| crystal | space group | case | functional | volume [Å³/atom] | observed |
|---|---|---|---|---|---|
| 2H-stannic sulfide | - | -0.75% strain applied along the [1-100] axis | PBEsol+D3 | 21.7 | - |
| B2 MgLa | Pm-3m | - | DFT (PBEsol) | 29.9 | volume 31.05 Å³/atom (diffraction) |